Compound, Space group, System, Theory, Result, experimental value
CsKCa2Sb2, No. 99, at T = 300 K, r²SCAN+rVV10, lattice thermal conductivity (kL) 1.0 W/(m·K); isotopically pure lattice thermal conductivity 1.0 W/(m·K); lattice thermal conductivity at a crystallite size of 100 nm 0.81 W/(m·K); phonon thermal diffusivity 1.0 mm²/s; constant-volume heat capacity 0.99 MJ/(m³ K); anharmonic phonon line width in % of frequency (heat-capacity-weighted average) 3.6, -
beryllium diiodide, No. 142, at T = 300 K, r²SCAN+rVV10, "phononic part of the thermal conductivity for heat flow along the crystallographic a axis 0.64 W/(m·K); phonon thermal conductivity along b 0.64 W/(m·K); κL,c 0.93 W/(m·K)", -
Ti3SeCl7, No. 143, at T = 600 K, r²SCAN+U+rVV10, "phononic part of the thermal conductivity for heat flow along the crystallographic a axis 2.0 W/(m·K); phonon thermal conductivity along b 2.0 W/(m·K); κL,c 0.52 W/(m·K)", -
neodymium(III) phosphate, No. 14, at T = 300 K, r²SCAN, lattice thermal conductivity (kL) 3.7 W/(m·K); isotopically pure lattice thermal conductivity 3.7 W/(m·K); lattice thermal conductivity at a crystallite size of 100 nm 2.8 W/(m·K); phonon thermal diffusivity 1.6 mm²/s; constant-volume heat capacity 2.27 MJ/(m³ K); anharmonic phonon line width in % of frequency (heat-capacity-weighted average) 1.7, "thermal conductivity 4.4 W/(m K) (polycrystal, 323 K)"
YBiSe3, No. 160, at T = 300 K, r²SCAN+rVV10, lattice thermal conductivity (kL) 3.0 W/(m·K); isotopically pure lattice thermal conductivity 3.1 W/(m·K); lattice thermal conductivity at a crystallite size of 100 nm 2.0 W/(m·K); phonon thermal diffusivity 2.2 mm²/s; constant-volume heat capacity 1.40 MJ/(m³ K); anharmonic phonon line width in % of frequency (heat-capacity-weighted average) 1.7, -
BiMnVO5, P-1, at 600 K, r²SCAN+U, "phononic part of the thermal conductivity for heat flow along the crystallographic a axis 1.9 W/(m·K); phonon thermal conductivity along b 1.6 W/(m·K); κL,c 2.0 W/(m·K)", -
La2HfO5, Pnma, at 600 K, r²SCAN, "phononic part of the thermal conductivity for heat flow along the crystallographic a axis 2.1 W/(m·K); phonon thermal conductivity along b 4.4 W/(m·K); κL,c 2.1 W/(m·K)", -
Ca5Sb3F, No. 140, at T = 300 K, r²SCAN+rVV10, lattice thermal conductivity (kL) 1.3 W/(m·K); isotopically pure lattice thermal conductivity 1.3 W/(m·K); lattice thermal conductivity at a crystallite size of 100 nm 1.1 W/(m·K); phonon thermal diffusivity 0.88 mm²/s; constant-volume heat capacity 1.44 MJ/(m³ K); anharmonic phonon line width in % of frequency (heat-capacity-weighted average) 2.5, -